Computed values

crystal	space group	system	functional	remark	mean atomic volume [A^3/atom]	lab value
GdPtHgMg	F-43m	at 1.5 GPa	MACE-MPA-0 (machine-learned potential)	-	21.0	-
TiMn3O6	R3	-	PBE	-	10.5	-
WN	P63mc	-	CHGNet 0.3.0 (machine-learned potential)	-	11.9	WN (P-6m2): volume = 10.23 Å³/atom (diffraction)
cubic strontium titanium oxide	-	-	SevenNet-0 (machine-learned potential)	-	12.3	volume = 11.91 Å³/atom (diffraction)
hcp Ta	P63/mmc	-	EAM (force field)	doubtful: it relaxed to a cell whose proportions differ from the given one's by over 8%	17.7	Ta (P-421m): volume = 18.34 Å³/atom (diffraction)
Nb3ZrO8	Cmmm	+2.4% biaxial strain in the (010) plane	SevenNet-l3i5 (machine-learned potential)	-	11.2	-
chalcopyrite copper indium selenide	I-42d	+1% biaxial strain in the (001) plane	SevenNet-l3i5 (machine-learned potential)	-	25.6	unstrained CuInSe2 (I-42d): volume = 24.26 Å³/atom (diffraction)
B2 ScPt	Pm-3m	-	RPBE	-	18.4	volume = 17.48 Å³/atom (diffraction)
TlAlF4	P4/mmm	-1.5% uniaxial strain along [001]	LDA	-	13.2	unstrained TlAlF4 (P4/mmm): volume = 14.36 Å³/atom (diffraction)
Pt2ZnAg	P4/mmm	-1% biaxial strain in the (001) plane	MACE-MPA-0 (machine-learned potential)	-	15.6	-
MnFePt2Ni4	C2/m	+0.75% uniaxial strain along [001]	MACE-MPA-0 (machine-learned potential)	-	12.8	-
SnSi<sub>2</sub>	P-3m1	-	PBEsol	-	24.5	-
TiCoAgAl	P4mm	-3.6% biaxial strain in the (001) plane	EAM (force field)	doubtful: it relaxed to a cell whose proportions differ from the given one's by over 8%	15.4	-
MoNbRu<sub>2</sub>	P4/mmm	-	PBEsol	-	14.9	-
Cu2MnGaTe4	I-4	+0.8% biaxial strain in the (001) plane	PET-OMat-S (machine-learned potential)	-	28.0	-
TaMo<sub>7</sub>	C2/m	at 16 GPa	LDA	-	14.5	-
SrCaPb2O6	P4/mmm	-	LDA	-	14.6	-
KLaZr2O6	Pmm2	-	PBEsol	-	14.1	-
β-TaNO	-	-3.6% uniaxial strain along [001]	CHGNet 0.3.0 (machine-learned potential)	-	10.8	unstrained TaNO (P21/c): volume = 10.66 Å³/atom (diffraction)
BeCd<sub>2</sub>S<sub>2</sub>Se	P3m1	-	RPBE	-	23.9	-
Pb<sub>2</sub>ZrNbO<sub>6</sub>	P4/mmm	+3% uniaxial strain along [001]	PBE	-	14.4	-
KLiSnN2	P-4m2	+1% biaxial strain in the (100) plane	PET-OMat-S (machine-learned potential)	-	17.9	-
diindium pentatelluride	I4/m	-	PET-OMat-S+D3(BJ) (machine-learned potential)	-	33.5	In2Te5 (C2/c): volume = 35.19 Å³/atom (diffraction)
MnPtGeSi	P2<sub>1</sub>	-	PBE	-	14.4	-
BiNbO4	Pnna	-	PBEsol	-	13.8	volume = 13.83 Å³/atom (diffraction)
hcp Sr	P63/mmc	-	PET-MAD-S 1.6 (machine-learned potential)	-	57.2	Sr (Fm-3m): volume = 56.32 Å³/atom (diffraction)
niobyl arsenate	P4/nmm	-	PBEsol	-	13.0	-
silicon(IV) oxide	P6<sub>4</sub>22	-	PBEsol	-	13.8	volume = 13.23 Å³/atom (diffraction)
TiVGe<sub>2</sub>	Pmmm	-	r2SCAN	-	15.1	-
tetrataenite (FeNi)	-	-1% uniaxial strain along [110]	LDA	-	10.3	unstrained FeNi (P4/mmm): volume = 11.49 Å³/atom (diffraction)
1T-hafnium(IV) sulfide	-	-	LDA	-	20.6	-
ordered Hf<sub>0.6</sub>Zr<sub>0.4</sub>C	C2/m	+1.6% uniaxial strain along [001]	r2SCAN	-	12.8	-